Simulation summary

With HSEsol, we obtain for ScInN2 (space group #123) (ε = +1% along [001], all other strain components zero) a calculated band gap of 1.7 eV.
With PW91, we obtain for WTi3Si4 (space group #25) ((010) plane strained biaxially by +0.5%) a density of states within about 0.2 eV of the Fermi level of 0.497 states/eV per atom.
In the lab, NiFe (tetrataenite, P4/mmm) at ambient pressure shows a density of 8.28 g/cm³. In the lab, NiFe (tetrataenite, tetraauricupride type, P4/mmm) at ambient pressure shows a = 2.533, c = 3.582 Å (primitive tetragonal cell, Z=1). Calculations on L10 NiFe (space group #123) (external pressure of 1.5 GPa) with PBEsol yield a lattice constant a of 2.459 Å, a lattice constant c of 3.528 Å, a density of 8.913 g/cm³, a mean distance to the nearest neighbour of 2.459 Å, a shortest distance from Ni to its first shell of neighbours of 2.459 Å and a longest distance from Ni to its first shell of neighbours of 2.477 Å.
With PBE, we obtain for La2ScAlO6 (space group #123) (external pressure of 20 GPa) a calculated smallest direct gap of 2.954 eV.
With PBE, we obtain for SbGaS2Te (space group #44) an energy of formation of -0.2 eV per atom.
Calculations on AlB2N3 (space group #8) with HSE06@PBE yield a calculated smallest direct gap of 4.648 eV.
Calculations on InNbCSn (space group #156) (external pressure of 0.5 GPa) with PBE yield a lattice constant a of 3.438 Å, a lattice constant c of 8.024 Å, a density of 6.843 g/cm³ and a mean distance to the nearest neighbour of 2.219 Å.
With r2SCAN, we obtain for CdZnO2 (space group #187) (keeping the MgZnO2 lattice) a mean distance to the nearest neighbour of 2.004 Å and a mean distance from the Cd site to its 5 nearest neighbours of 2.058 Å.
Calculations on PbCdI4 (space group #166) with r2SCAN+rVV10 yield a bulk modulus of 16 GPa.
Calculations on AgAlTe2 (space group #6) (+1.5% axial strain in the [100] direction) with PBEsol yield a lattice constant a of 7.519 Å, a lattice constant b of 7.795 Å, a lattice constant c of 7.378 Å, a density of 5.996 g/cm³, a mean distance to the nearest neighbour of 2.704 Å and a shortest distance from Te to its first shell of neighbours of 2.727 Å.
Calculations on Co4SnP (space group #187) (external pressure of 4 GPa) with PBE yield a density of states within about 0.2 eV of the Fermi level of 0.980 states/eV per atom, a spin polarisation near the Fermi level of -7.14 % and a largest spin moment on one atom of 0.495 μB.
With PBEsol, we obtain for Rb2GeSe3 (space group C2/m) (-0.8% uniaxial strain along [001]) a longest distance from Se to its first shell of neighbours of 2.441 Å and a mean transverse strain of 0.163 %.
Experimentally, unstrained MnSnO3 (R-3) has a volume of 12.02 Å³/atom (diffraction). With PBEsol, we obtain for MnSnO3 (space group #161) ((0001) plane strained biaxially by +1%) a volume of 12 Å³ per atom.
With r2SCAN, we obtain for Ru4GeSi3 (space group R3) (remark: doubtful: the gap is so narrow that the bands may be inverted) a mean electron mass of 1.16 electron masses.
With PBEsol, we obtain for CoAgSi2 (space group #31) (external pressure of 6 GPa) a volume of 13 Å³ per atom.
Calculations on In2PAs (space group #156) with MACE-MPA-0 (machine-learned potential) yield a lowest optical phonon at the zone centre (negative if imaginary) of 53.49 cm⁻¹.
Measurements on RuAl (Pm-3m) find a volume of 13.39 Å³/atom (diffraction). With revPBE, we obtain for B2 RuAl (space group #221) a volume of 14 Å³ per atom.
With PBEsol, we obtain for Ga2AlPAs2 (space group #6) ((001) plane strained biaxially by -2%) a lattice constant a of 6.713 Å, a lattice constant b of 3.880 Å, a lattice constant c of 9.788 Å, a density of 4.523 g/cm³, a mean distance to the nearest neighbour of 2.383 Å and a shortest distance from Al to its first shell of neighbours of 2.369 Å.
Calculations on SnC (space group P3m1) with LDA yield a volume of 16 Å³ per atom.
With HSEsol, we obtain for cubic Rb3Bi (space group #225) (-0.75% axial strain in the [111] direction) a calculated band gap of 0.5 eV.
Measurements on BaTiO3 (P4mm) find a volume of 12.81 Å³/atom (298 K, diffraction). Calculations on tetragonal perovskite BaTiO3 with PBEsol yield a volume of 13 Å³ per atom.
Calculations on BiVAs2Br2 (space group #25) with PBE+D3(BJ) yield a net moment of 0.0 μB per atom.
With r2SCAN, we obtain for Sc2YAlO6 (space group #187) (external pressure of 16 GPa) a mean electron mass of 0.58 electron masses.
Calculations on a 2D sheet of PtSSe (isotropic in-plane strain of +0.8%) with rVV10 yield an energy relative to the unstrained cell of 1.387 meV/atom and a mean in-plane stress, positive in tension of 0.740 N/m.
Calculations on GeSc2Te4 (space group #22) with PBE0 yield a calculated band gap of 1.4 eV.
Calculations on CaZn3O4 (space group I-42m) (+0.5% uniaxial strain along [100]) with LDA yield a calculated smallest direct gap of 1.732 eV.
Calculations on HfTiSi2C4 (space group #156) (+3% biaxial (0001) strain at constant perpendicular cell length) with vdW-DF-cx yield an energy relative to the unstrained cell of 26.86 meV/atom and a mean in-plane stress, positive in tension of 11.01 GPa.
Calculations on ScInGeO (space group #166) with r2SCAN yield a volume of 19 Å³ per atom.
With PBEsol, we obtain for Hf2Au (space group #139) (-1.5% axial strain in the [100] direction) a density of states within about 0.2 eV of the Fermi level of 0.355 states/eV per atom, a mean Fermi velocity of 5.089 10⁵ m/s, an energy relative to the unstrained cell of 1.926 meV/atom and a uniaxial stress, positive in tension of -2.183 GPa.
Calculations on KLaSn2O6 (space group P4/mmm) (+1.5% biaxial strain in the (001) plane) with PBE (remark: doubtful) yield a hole mass (harmonic mean over directions) of 1.924 m_e.
Calculations on TiMoCN (space group #160) with PBE yield a density of states within about 0.2 eV of the Fermi level of 0.394 states/eV per atom and a mean Fermi velocity of 5.218 10⁵ m/s.
Calculations on In6MoO12 (space group #148) with PBEsol+U yield a calculated band gap of 2.1 eV.